Computed values

According to vdW-DF-C09, Ti3Zr2C2N3 (space group C2/m) has a D(E) averaged from about 0.4 eV below to about 0.4 eV above EF of 0.325 states/eV per atom.
At the DFT (PBEsol) level, a (010) film of SrWO4 (about 12 Å thick (on the ordered crystal's own axes)) shows a cell parameter a of 5.333 Å, a lattice parameter b of 5.369 Å, a mean distance to the closest neighbouring atom of 1.897 Å and a thickness t measured between outermost atomic centres of 10.58 Å.
According to LAK, a neutral Pt vacancy (V_Pt) in CoPtNiSi6 (space group P3m1, #156) (calculated in a cell of 36 atoms) has a D(E) averaged from about 0.4 eV below to about 0.4 eV above EF of 0.206 states/eV per atom.
According to PET-OMat-S (machine-learned potential), FeCuIr4Al8 (space group Pmmm, #47) has a transverse wave speed cT in a polycrystalline solid of 2.967 km/s and a ΘD (elastic) of 400.7 K.
At the rVV10 level, P substituting for S in Ag2Bi2O2SSe (space group P4mm) (1 in 4) (remark: doubtful: the moment doesn't fit the electron count, so bands are partly filled on this k-mesh) shows a calculated max. energy gap near EF of 0.227 eV and a calculated electronic gap between occupied and empty levels of 0.000 eV.
At the DFT-LDA level, a neutral O vacancy (V_O) (site 3 of 4) in SnGe3O8 (space group P2/m, #10) (calculated in a cell of 48 atoms) shows a calculated max. energy gap near EF of 1.133 eV and a calculated electronic gap between occupied and empty levels of 1.133 eV.
At the DFT (r2SCAN) level, Ti5Te8 (space group C2/m) shows a cell parameter a of 12.81 Å, a lattice parameter b of 7.835 Å and a c lattice constant of 9.274 Å.
According to r2SCAN+rVV10, a (110)-oriented Sc2FePt surface (space group P4/mmm, #123) (11.2 Å thick film) has a WF of 3.74 eV.
According to DFT (r2SCAN), a (10-10)-oriented Ca3ZnAl3Ge2 surface (space group P-62m, #189) (6.0 Å thick film) has a WF of 3.33 eV.
At the hybrid DFT (HSE06) level, La2NiO4 (space group Cmce, #64) shows a calculated max. energy gap near EF of 2.395 eV, a calculated electronic gap between occupied and empty levels of 2.395 eV and a maximum atom-resolved spin moment of 1.725 Bohr magnetons. In experiments on it, the band gap is 4.0 eV (charge-transfer gap from optical and X-ray absorption spectra) and the ordered moment is 1.7 μB (for Ni, roughly, by neutron diffraction).
At the BEEF-vdW level, In5GeSe3S (space group Cm, #8) shows a D(E) averaged from about 0.4 eV below to about 0.4 eV above EF of 0.269 states/eV per atom.
At the DFT (r2SCAN) level, a neutral Sr vacancy (V_Sr) in Na2SrO2 (space group P-3m1, #164) (calculated in a cell of 45 atoms) shows a cell spin magnetic moment of 2 Bohr magnetons and a maximum atom-resolved spin moment of 0.265 Bohr magnetons.
At the DFT-LDA level, Sn2SbAsSTe4 (space group C2/m, #12) (remark: doubtful: it includes the strain energy of another functional's geometry) shows an excess enthalpy over a mechanical mixture of P-3m1 Sn2Sb2STe4 and P-3m1 Sn2As2STe4 of 5.081 meV/atom.
At the hybrid DFT (HSE06) level, the neutral Zn interstitial (Zn_i) in BaSi2 (barium silicide) (space group P6/mmm, #191) (36-atom cell, Ba-rich growth conditions) (remark: doubtful: it includes the strain energy of another functional's geometry) shows a ΔEf of 2.63 eV.
At the SCAN+rVV10 level, Ag substituting for V in Zn3V2O8 (space group Cmce) (1 in 4) shows a cell spin magnetic moment of 4 Bohr magnetons and a maximum atom-resolved spin moment of 0.729 Bohr magnetons.
According to hybrid DFT (HSE06), a (11-20)-oriented FrLuS2 surface (space group P6_3/mmc, #194) (4.0 Å thick film) has a surface energy of 0.29 J/m^2.